Al3GaO8Zn2 (space group Cm) by HSE06@PBE → calculated smallest direct gap 4.276 eV
β-GaS (space group P6_3/mmc), started as P63/mmc by HSE06@PBE → calculated smallest direct gap 2.556 eV [experiment: smallest direct gap = 2.79 eV (powder, diffuse reflectance)]